Computed values

HSE06 run on ordered PbS₀.₅Se₀.₂₅Te₀.₂₅ (space group I4̄m2, tetragonal), pressure: 1.5 GPa finished: unit-cell parameter a = 6.134 Å, cell parameter along the c axis = 12.17 Å, density ρ = 7.971 g cm⁻³, mean nearest-neighbour (NN) spacing = 2.956 Å, shortest Se nearest-neighbour distance = 3.072 Å, distance from selenium to the furthest atom in its first coordination sphere = 3.128 Å
PET-OMAD-S (machine-learned potential) run on MoAl₅ (space group Amm2, orthorhombic) finished: atomic volume = 15.4 Å3/atom; vs observed: MoAl5 (R-3c): volume 15.47 Å³/atom (diffraction)